formula  symmetry  case  measured  theory  remark  result
V2Te3  R-3  -  -  DFT-LDA  -  total magnetic moment per atom 0.8 μB/atom
Mo2S3Se  -  sheet  -  DFT (PBE)  -  a 3.216 angstrom; unit-cell parameter b 5.565 angstrom; average nearest-neighbor distance 2.431 angstrom; z_max − z_min of the atomic positions 3.283 angstrom; shortest center-to-vertex distance in the S coordination polyhedron 2.405 angstrom; first-shell S bond distance (max.) 2.420 angstrom
orthorhombic ordered Nb₀.₅Ta₁.₅Pt  Pmc2₁  -  -  PET-OMat-S (machine-learned potential)  -  frequency of the lowest Γ-point optical mode (negative values denote imaginary frequencies) 39.67 1/cm
beta-Ge3N4  P63/m  +3% biaxial strain in the (0001) plane, other dimensions held  -  DFT (PBEsol)  doubtful  direction-averaged hole mass mh (harmonic mean) 2.954 m0
hexagonal ordered Si₀.₅Sn₀.₅  P6₃mc  -  -  GW (G0W0 from PBE)  -  calculated smallest valence-to-conduction band gap at the same k-point 0.597 eV
orthorhombic Fe₂PtNi  Cmmm  -2% biaxial strain in the (010) plane  -  DFT (PBE)  -  total magnetic moment per atom 1.6 μB/atom
orthorhombic Zn₂VO₄  Imma  -  -  r2SCAN meta-GGA  -  maximum local spin moment 0.980 μ_B
Ba3Mg2Zr3Sb10  Amm2  -  -  PET-MAD-S 1.6 (machine-learned potential)  -  frequency of the lowest Γ-point optical mode (negative values denote imaginary frequencies) -28.12 1/cm
trigonal TaNbCN  P3m1  -  -  DFT (PBEsol)  -  E_f -0.4 eV per atom
rhombohedral MnFeO₃  R3c  -  -  SevenNet-0 (machine-learned potential)  not the ground state; without LO-TO splitting  highest-frequency Γ mode without LO–TO splitting 467 1/cm
trigonal K₂PdC₂  P-3m1  -1.2% uniaxial strain along [0001]  -  DFT (PBE)  -  strain energy per atom 3.116 meV atom⁻¹; longitudinal stress in uniaxial tension (+) or compression (−) -3.139 GPa
monoclinic ordered Hf₀.₇₅Ti₀.₂₅N  C2/m  -  -  DFT (PBE)  -  a 10.50 angstrom; unit-cell parameter b 3.176 angstrom; cell parameter along the c axis 5.506 angstrom; mass density 11.75 g cm⁻³; average nearest-neighbor distance 2.223 angstrom; conventional-cell β 99.98 deg
tetragonal Cs₅Sr₂As₃  I4/mmm  -0.75% biaxial strain in the (100) plane  -  WC  -  strain energy per atom 0.420 meV atom⁻¹; mean biaxial stress (tension positive) -0.237 GPa
BaEu2Cu4Si16  I4/mmm  -  -  PBE+U  -  total magnetic moment per atom 0.6 μB/atom
monoclinic ordered MoS₁.₇₅Se₀.₂₅  Pm  -3% biaxial strain in the (001) plane  -  DFT-LDA  -  calculated Eg 0.8 eV
Ti3AlB2  P63/mmc  on the lattice of Ti3AlC2  -  PBE+SOC  -  density of states within about 0.4 eV of the Fermi energy 0.650 states/eV per atom
PtSe₂  -  2D sheet, on the lattice of ZrSe2  -  DFT (PBEsol)  without LO-TO splitting  highest-frequency Γ mode without LO–TO splitting 230 1/cm
trigonal TiWN₂  P3m1  -  -  DFT (PBEsol)  -  cell volume per atom 12 Å³ per atom
Mn  I4/mmm  -  Mn (α-Mn, I-43m): ordered moment = 1.78 μB (for Mn, second of four inequivalent moments)  DFT-LDA  -  density of states within about 0.4 eV of the Fermi energy 1.423 states/eV per atom; maximum local spin moment 1.323 μ_B
trigonal LaLuO₃  P3m1  -  LaLuO3 (Pnma): optical gap = 5.6 eV (at an unstated temperature, on a single crystal)  r²SCAN+rVV10  -  calculated smallest valence-to-conduction band gap at the same k-point 4.912 eV
rhombohedral ordered ZnS₀.₅Se₀.₂₅Te₀.₂₅  R3m  -  -  PET-OMAD-S (machine-learned potential)  -  cell volume per atom 22 Å³ per atom
trigonal ordered Ge₀.₂₅Si₀.₇₅  P3m1  -0.8% uniaxial strain along [0001]  Ge0.25Si0.75 (diamond-type random alloy, Fd-3m): highest zone-centre phonon = 502 cm⁻¹ (film, 300 K, Raman scattering)  Tersoff (force field)  without LO-TO splitting  highest-frequency Γ mode without LO–TO splitting 520 1/cm
IrCuAl2  P4/mmm  -3% biaxial strain in the (100) plane  -  DFT (PBE)  -  frequency of the lowest Γ-point optical mode (negative values denote imaginary frequencies) 113.9 1/cm
NbAs  I41md  -  -  DFT (PBEsol)  -  frequency of the lowest Γ-point optical mode (negative values denote imaginary frequencies) 149.6 1/cm
α-BeSO₄  -  -  -  DFT (PBEsol)  -  bulk modulus B0 32 GPa
hexagonal CaNi₅  P6/mmm  -  -  DFT-LDA  -  density of states within about 0.2 eV of the Fermi energy 1.349 states/eV per atom; maximum local spin moment 0.000 μ_B
Bi5SbSe2Te7  P3m1  -  -  PET-OMat-S+D3(BJ) (machine-learned potential)  -  GH 17.73 GPa; Hill Young's modulus EH 46.10 GPa; stiffness matrix element C11 66.84 GPa; stiffness matrix element C12 22.55 GPa; stiffness matrix element C13 30.21 GPa; stiffness matrix element C33 47.88 GPa
rhombohedral MgS₂  R-3m  +1.5% shear strain between [0001] and [1-100]  -  HSE06@PBE  -  calculated smallest valence-to-conduction band gap at the same k-point 2.163 eV
orthorhombic ordered Ta₀.₅Nb₀.₅O₂  Cmmm  -  -  MACE-MPA-0 (machine-learned potential)  -  frequency of the lowest Γ-point optical mode (negative values denote imaginary frequencies) 86.33 1/cm
In2SeS  -  sheet  -  r2SCAN meta-GGA  doubtful  EA 4.4 eV
Sr2NiMoO6  I4/m  +1% uniaxial strain along [100]  unstrained Sr2NiMoO6 (I4/m): volume = 12.16 Å³/atom (diffraction)  DFT (PBEsol)  -  cell volume per atom 12 Å³ per atom
rhombohedral ordered Na₀.₅Li₀.₅Cl₀.₅Br₀.₅  R3m  -2.25% uniaxial strain along [0001], other dimensions held  -  MS2  -  calculated smallest valence-to-conduction band gap at the same k-point 5.391 eV